Simulation summary

crystal; symmetry; experiment; functional; remark; result
Sc3InGaN5; R3m; -; r2SCAN meta-GGA; without LO-TO splitting; highest zone-center phonon frequency 664 cm⁻¹
rock-salt ScN; Fm-3m; volume 10.94 Å³/atom (diffraction); PET-OMAD-S (machine-learned potential); -; volume 11.1 Å³ per atom